DFT results

[r²SCAN] YRu (Pm3̄m), under uniaxial strain of -1.5% in the [111] direction: volume per atom = 19 Å^3/atom
[HSE] MoB (I4₁/amd), under uniaxial strain of +2% in the [001] direction: volume per atom = 10 Å^3/atom [experiment: unstrained MoB (I41/amd): volume = 10.23 Å³/atom (diffraction)]